Calculated properties

At the WC level, a sheet of AlSe shows a computed band gap of 1.89 eV.
According to HSE06+D3, β-As2Te3 (R-3m) (+0.8% uniaxial strain along [0001]) has a computed smallest direct gap of 0.465 eV. In the lab, unstrained As2Te3 (monoclinic, C2/m) shows a band gap of 1.0 eV (0 K).
According to r2SCAN-L, Sr2Zn3Al5 (P-4m2) ((110)-plane biaxial strain: +3%) has a volume of 21.7 Å³/atom.
According to PBEsol, AuIn2 (Pnma) (-2% biaxial strain in the (010) plane) has a volume of 21.7 Å³/atom. When unstrained AuIn2 (Fm-3m) is measured, the volume is 22.91 Å³/atom (diffraction).
According to PBEsol, B2 RuGa (Pm-3m) has a density of states within about 0.2 eV of the Fermi level of 0.873 states/eV per atom and a mean Fermi velocity of 4.928 10⁵ m/s.
According to PBEsol, CoAg2Ni6Cu6 (Fmm2) (at 6 GPa) has a lattice constant a of 3.587 Å, a lattice constant b of 10.77 Å, a lattice constant c of 17.48 Å, a density of 9.915 g/cm³, a mean distance to the nearest neighbour of 2.436 Å and a shortest distance from Ag to its first shell of neighbours of 2.503 Å.
According to PBEsol, InGeP (R3m) has a lowest optical phonon at the zone centre (negative if imaginary) of 32.26 cm⁻¹.
At the PET-OMat-S (machine-learned potential) level, CoNiSi2 (Pmc2_1) ((001)-plane biaxial strain: -0.5%) shows a volume of 11.8 Å³/atom.